Calculated properties

- cubic germanium telluride (space group Fm-3m, cubic): B3LYP calculated smallest direct gap 0.865 eV
- scandium tantalate (ScTaO4) (space group Cmc21, orthorhombic), pressure: 10 GPa: DFT (PBEsol) calculated smallest direct gap 3.864 eV
- BaPbSn2O6 (space group Pmm2): DFT (PBEsol) calculated smallest direct gap 1.684 eV
- Mg2ZnO3 (space group Immm, orthorhombic): DFT (r2SCAN) calculated smallest direct gap 4.354 eV
- WMoSe4 (space group Pmmn, orthorhombic), -4.5% uniaxial deformation along [001]: PBE0 calculated smallest direct gap 2.224 eV [experimental value: unstrained WMoSe4 (alloy, P63/mmc): smallest direct gap 1.56 eV (optical absorption at room temperature)]
- lithium zirconium nitride (Li2ZrN2) (space group P-3m1, trigonal): GW (G0W0 from PBE) calculated smallest direct gap 3.307 eV
- Ge3SiO8 (space group P2, monoclinic): HSE06@PBE calculated smallest direct gap 3.902 eV
- zinc-blende boron phosphide: r2SCAN+D3(BJ) calculated smallest direct gap 3.665 eV [experimental value: BP (F-43m): smallest direct gap 4.25 eV (film, photo- and electroreflectance)]
- InGaP2 (space group P3m1, trigonal), -0.8% uniaxial deformation along [0001]: PBE0@PBE calculated smallest direct gap 2.107 eV [experimental value: unstrained Ga0.5In0.5P (alloy, F-43m): band gap 1.9 eV (298 K, direct, disordered, lattice-matched to GaAs, spectroscopic ellipsometry)]
- HfTiZr2O8 (space group I-42m, tetragonal): DFT (PBE) calculated smallest direct gap 3.523 eV
- InBN2 (space group P-4m2): GW (G0W0 from PBEsol) calculated smallest direct gap 1.384 eV
- Ba2OI2 (space group Cmmm, orthorhombic), +1% uniaxial deformation along [010]: DFT (PBE) calculated smallest direct gap 2.650 eV
- bismuth oxyselenide (Bi2O2Se) (space group I4/mmm, tetragonal), biaxially strained by +3.6% in the (110) plane: DFT (PBEsol) calculated smallest direct gap 1.058 eV
- MgCdHf2O6 (space group R3, rhombohedral): DFT (PBE) calculated smallest direct gap 3.581 eV
- Sc2Ge2Te5 (space group P-3m1, trigonal), biaxially strained by +0.75% in the (0001) plane: hybrid DFT (HSE06) calculated smallest direct gap 1.052 eV
- wurtzite gallium phosphide, +3.6% shear deformation between [11-20] and [0001]: HSE06@PBE calculated smallest direct gap 1.976 eV [experimental value: GaP (P63mc): band gap 2.19 eV (nanostructure, film, 10 K, photoluminescence excitation)]
- LiBiCl6 (space group R-3, rhombohedral), +1% uniaxial deformation along [0001]: HSE06+D3(BJ) calculated smallest direct gap 1.806 eV
- Li4SiGeO6 (space group Cm, monoclinic), ε = +2.4% along [001], all other strain components zero: PBE+D3(BJ) calculated smallest direct gap 4.481 eV
- CsNaHI (space group P4mm, tetragonal): DFT (PBE) calculated smallest direct gap 3.450 eV
- ZnGa6SiN8 (space group Pm, monoclinic), pressure: 12 GPa: r2SCAN+D3(BJ) calculated smallest direct gap 2.514 eV
- CaLa2TiO6 (space group P21/c, monoclinic): PBE0 calculated smallest direct gap 5.802 eV
- Cu2PbO2 (space group C2/c, monoclinic): DFT (PBE) calculated smallest direct gap 0.797 eV [experimental value: band gap 1.7 eV (powder, optical measurement)]
- cubic perovskite strontium titanate, -3% uniaxial deformation along [111]: hybrid DFT (HSE06) calculated smallest direct gap 3.442 eV [experimental value: unstrained SrTiO3 (cubic perovskite, Pm-3m): smallest direct gap 3.75 eV]
- cubic magnesium silicide, using the Mg2Ge cell parameters: DFT (PBEsol) (remark: doubtful: the gap is so narrow that the bands may be crossed or inverted) calculated smallest direct gap 1.769 eV [experimental value: unstrained Mg2Si (fluorite, Fm-3m): smallest direct gap 2.1 eV (Γ15 to Γ1 transition, from optical spectra)]
- rock-salt YN (space group Fm-3m): DFT (PBE) calculated smallest direct gap 0.595 eV [experimental value: smallest direct gap 1.45 eV (powder, optical absorption edge)]
- Mg4SSeTe2 (space group Cm, monoclinic): DFT-LDA calculated smallest direct gap 1.416 eV
- WTeO6 (space group P4mm, tetragonal): hybrid DFT (HSE06) calculated smallest direct gap 2.630 eV
- Zr2GeSiO8 (space group I-4, tetragonal), biaxially strained by +2% in the (100) plane: DFT (PBE) calculated smallest direct gap 4.016 eV
- cubic CsSnBr3 (space group Pm-3m): PBEsol0 calculated smallest direct gap 1.952 eV
- K2CaC2O6 (space group R-3m, rhombohedral), +4.5% uniaxial deformation along [1-100]: HSE06@PBE calculated smallest direct gap 6.482 eV
- GeSi2O6 (space group C2, monoclinic), biaxially strained by +1% in the (001) plane: DFT (PBE) calculated smallest direct gap 4.517 eV
- In2AlN3 (space group I-4m2, tetragonal): DFT (PBE) calculated smallest direct gap 0.446 eV